{"compound": "orthorhombic TaNbC2", "space_group": "Pmm2", "method": "PET-OMAD-S (machine-learned potential)", "volume [Å³/atom]": 11.3}
{"compound": "tetragonal Ti2CN", "space_group": "P4/mmm", "system": "under an applied pressure of 8 GPa", "method": "DFT (LDA)", "volume [Å³/atom]": 9.1}
{"compound": "pseudobrookite MgTi2O5", "system": "(001) plane strained biaxially by +2%", "experiment": "unstrained MgTi2O5 (Cmcm): volume = 11.37 Å³/atom (diffraction)", "method": "SevenNet-l3i5 (machine-learned potential)", "volume [Å³/atom]": 12.0}
{"compound": "tetragonal InBSb2", "space_group": "P-4m2", "system": "(001) plane strained biaxially by -2%", "method": "DFT (r2SCAN)", "volume [Å³/atom]": 25.3}
{"compound": "tetragonal SrBaHf2O6", "space_group": "P4/mmm", "method": "PET-OMAD-S (machine-learned potential)", "volume [Å³/atom]": 14.0}
{"compound": "tetragonal ZrAl", "space_group": "P4/mmm", "system": "uniaxial [001] strain of +1.6%", "method": "MACE-MPA-0 (machine-learned potential)", "volume [Å³/atom]": 19.4}
{"compound": "tetragonal CuMn5O8", "space_group": "I-4m2", "method": "PBE+U", "volume [Å³/atom]": 11.4}
{"compound": "orthorhombic WTiO4", "space_group": "Cmmm", "system": "under an applied pressure of 6 GPa", "method": "optB88-vdW", "volume [Å³/atom]": 10.7}
{"compound": "monoclinic InGaAl4N6", "space_group": "Cm", "method": "PET-MAD-S 1.6 (machine-learned potential)", "volume [Å³/atom]": 11.4}
{"compound": "rhombohedral Sr3CrNiO6", "space_group": "R-3c", "method": "PBE+U", "volume [Å³/atom]": 13.5}
{"compound": "trigonal Sn3Pb3Si2", "space_group": "P3m1", "method": "DFT (LDA)", "volume [Å³/atom]": 30.6}
{"compound": "B2 TiPt", "experiment": "volume = 16.26 Å³/atom (diffraction)", "method": "DFT-PBEsol", "volume [Å³/atom]": 15.5}
{"compound": "MgCdW2O8", "space_group": "P2", "method": "DFT-PBE", "volume [Å³/atom]": 12.2}
{"compound": "hexagonal Ge3Sb4", "space_group": "P6_3/m", "method": "PET-MAD-S 1.6 (machine-learned potential)", "volume [Å³/atom]": 34.0}
{"compound": "Ruddlesden-Popper Sr2SnO4", "space_group": "I4/mmm", "system": "(100) plane strained biaxially by +2.4%", "method": "rigid-ion Morse (force field)", "volume [Å³/atom]": 15.6}
{"compound": "rhombohedral CdSnO3", "space_group": "R32", "method": "SevenNet-0 (machine-learned potential)", "volume [Å³/atom]": 13.5}
{"compound": "hexagonal TaWSe4", "space_group": "P-6m2", "system": "(0001) plane strained biaxially by +3%", "method": "rev-vdW-DF2", "volume [Å³/atom]": 22.4}
{"compound": "tetragonal PbAl2TiO6", "space_group": "I-42m", "system": "under an applied pressure of 10 GPa", "method": "DFT-PBE", "volume [Å³/atom]": 9.8}
{"compound": "monoclinic ZrTa2C3", "space_group": "C2/m", "system": "ordered, space group Immm", "method": "PET-MAD-S 1.6 (machine-learned potential)", "volume [Å³/atom]": 11.7}
{"compound": "monoclinic AgMnSi3O8", "space_group": "Pc", "method": "PBE+U", "volume [Å³/atom]": 14.4}
{"compound": "hexagonal BaFe2S4", "space_group": "P6_322", "method": "DFT-PBEsol", "volume [Å³/atom]": 24.2}
{"compound": "Gadox (Gd2O2S)", "experiment": "volume = 17.12 Å³/atom (diffraction)", "method": "DFT-PBEsol", "volume [Å³/atom]": 16.7}
{"compound": "hexagonal ZnS", "space_group": "P6_3/mmc", "experiment": "ZnS (P63mc): volume = 19.81 Å³/atom (diffraction)", "method": "DFT (r2SCAN)", "volume [Å³/atom]": 16.4}
{"compound": "LiCaGa", "space_group": "P-6m2", "method": "DFT-PBEsol", "volume [Å³/atom]": 22.5}
{"compound": "cubic Hf3GeO8", "space_group": "P-43m", "system": "(111) plane strained biaxially by -2%", "method": "DFT-PBE", "volume [Å³/atom]": 10.6}
{"compound": "tetragonal YAlN2", "space_group": "P4/mmm", "method": "DFT (r2SCAN)", "volume [Å³/atom]": 12.1}
{"compound": "cubic Li2PdIn", "space_group": "F-43m", "system": "under an applied pressure of 5 GPa", "method": "DFT (LDA)", "volume [Å³/atom]": 14.2}
{"compound": "monoclinic HfZrO4", "space_group": "Pc", "system": "(001) plane strained biaxially by -0.8%", "method": "PET-OMAD-S (machine-learned potential)", "volume [Å³/atom]": 10.9}
{"compound": "wurtzite HgSe", "space_group": "P6_3mc", "experiment": "HgSe (F-43m): volume = 28.07 Å³/atom (diffraction)", "method": "DFT-PBE", "volume [Å³/atom]": 30.8}
{"compound": "trigonal Al4Te2SeS", "space_group": "P3m1", "system": "under an applied pressure of 2 GPa", "method": "PET-OMat-S+D3(BJ) (machine-learned potential)", "volume [Å³/atom]": 25.0}
{"compound": "spinel FeCr2S4", "space_group": "Fd-3m", "system": "under an applied pressure of 2.5 GPa", "experiment": "FeCr2S4 (Fd-3m) at ambient pressure: volume = 17.85 Å³/atom (diffraction)", "method": "LAK", "volume [Å³/atom]": 18.0}
{"compound": "orthorhombic B2AlP3", "space_group": "Imm2", "method": "DFT-PBEsol", "volume [Å³/atom]": 14.2}